First-principles data

| Compound | Space group | Functional | Volume [Å³/atom] | measured |
|---|---|---|---|---|
| NiSi9 | P6_3/mmc, No. 194 | DFT-r2SCAN | 20.6 | - |
| GaSn3As5 | C222, No. 21 | r2SCAN+rVV10 | 26.4 | - |
| bismuth indate (BiInO3) | P-1, No. 2 | DFT-r2SCAN | 14.7 | BiInO3 (Pna21): volume = 13.99 Å³/atom (diffraction) |
| Os2FeSi | Fm-3m | DFT-r2SCAN | 12.9 | - |